Simulation summary

HISS run on Nb3Co (Fm-3m) (remark: without LO-TO splitting) finished: maximum zone-center phonon frequency (no LO-TO splitting) = 260 1/cm
HISS run on Hf₂RuN₃ (hafnium ruthenium nitride) (Immm) (remark: without LO-TO splitting) finished: maximum zone-center phonon frequency (no LO-TO splitting) = 669 1/cm
GAM run on NaGaH4 (Cmcm) (remark: without LO-TO splitting) finished: maximum zone-center phonon frequency (no LO-TO splitting) = 1778 1/cm
DFT (r2SCAN) run on Cd₃ZnS₃Te (Pm), (010) in-plane biaxial strain of +1% (remark: without LO-TO splitting) finished: maximum zone-center phonon frequency (no LO-TO splitting) = 292 1/cm
DFT (r2SCAN) run on Sn2PbSi (P3m1) (remark: without LO-TO splitting) finished: maximum zone-center phonon frequency (no LO-TO splitting) = 409 1/cm
DFT (r2SCAN) run on Mg2InHf3Ir6 (Immm) (remark: without LO-TO splitting) finished: maximum zone-center phonon frequency (no LO-TO splitting) = 314 1/cm
DFT (r2SCAN) run on LaAsO3 (R3m) (remark: without LO-TO splitting) finished: maximum zone-center phonon frequency (no LO-TO splitting) = 740 1/cm
hybrid DFT (HSE06) run on Sr-La-Ag-Ga compound SrLaAg₂Ga₂ (P3̄m1), uniaxially strained by +2.4% along [112̄0], zero transverse strain (remark: doubtful: it relaxed to a cell whose proportions differ from the given one's by over 8%; without LO-TO splitting) finished: maximum zone-center phonon frequency (no LO-TO splitting) = 150 1/cm
r2SCAN+rVV10 run on SnTe (tin telluride) (Pnma), external pressure of 4 GPa (remark: without LO-TO splitting) finished: maximum zone-center phonon frequency (no LO-TO splitting) = 147 1/cm
DFT (r2SCAN) run on LiIrBi2O6 (R3), -3.6% biaxial strain in the (11-20) plane, other dimensions held (remark: without LO-TO splitting) finished: maximum zone-center phonon frequency (no LO-TO splitting) = 670 1/cm
PBEsol+D3(BJ) run on BS (P3̄m1), constrained to the BSe lattice (remark: without LO-TO splitting) finished: maximum zone-center phonon frequency (no LO-TO splitting) = 1020 1/cm [experiment: unstrained BS (rhombohedral layered r-BS, R-3m): highest zone-centre phonon 1041 cm⁻¹ (powder, Raman scattering)]
DFT (r2SCAN) run on Be₃CdSeTe₃ (R3m), constrained to the Be₃ZnSeTe₃ lattice (remark: without LO-TO splitting) finished: maximum zone-center phonon frequency (no LO-TO splitting) = 570 1/cm